compound  space group  case  functional  volume [Å³ per atom]  experiment
InGaAs2  #25  -  LDA  24.9  -
TaNbSi2  #166  under 8 GPa  r2SCAN  16.2  -
Ba2CaMoO6  Fm-3m  +3% biaxial strain in the (001) plane  PBE  15.8  unstrained Ba2CaMoO6 (Fm-3m): volume = 14.71 Å³/atom (diffraction)
SrPbSn2O6  #121  -  SevenNet-0 (machine-learned potential)  13.9  -
TaMoN2  P-6m2  -  PBEsol  10.3  -
GePdNi2Si4  #6  -  RPBE  15.4  -
Li2AuSb  F-43m  -  PBEsol  17.2  volume = 16.71 Å³/atom (diffraction)
ceria (CeO2)  Fm-3m  -1% biaxial strain in the (111) plane  PBEsol  13.0  unstrained CeO2 (Fm-3m): volume = 13.20 Å³/atom (diffraction)
Hf2Ni3Si4  #64  under biaxial strain of +2% in the (001) plane  PBEsol  13.5  -
Dy2O2Te  I4/mmm  -  MACE-MPA-0 (machine-learned potential)  19.1  volume = 19.09 Å³/atom (diffraction)
PbZrO2Se  #123  under 5 GPa  PET-OMat-S (machine-learned potential)  18.4  -
InBAsSb  #160  -  PBEsol  20.8  -
TiTaAlC  #164  under biaxial strain of -1.5% in the (0001) plane  PBEsol  13.6  -
Cd3ZnS3Se  #6  +1.5% uniaxial strain parallel to [010]  PBEsol  24.3  -
cubic caesium lead bromide  -  under biaxial strain of -0.75% in the (001) plane  PET-MAD-S 1.6 (machine-learned potential)  41.3  unstrained CsPbBr3 (Pm-3m): volume = 40.45 Å³/atom (diffraction)
Co3Pt2Ni3  #115  under biaxial strain of +1.6% in the (001) plane  rSCAN  12.2  -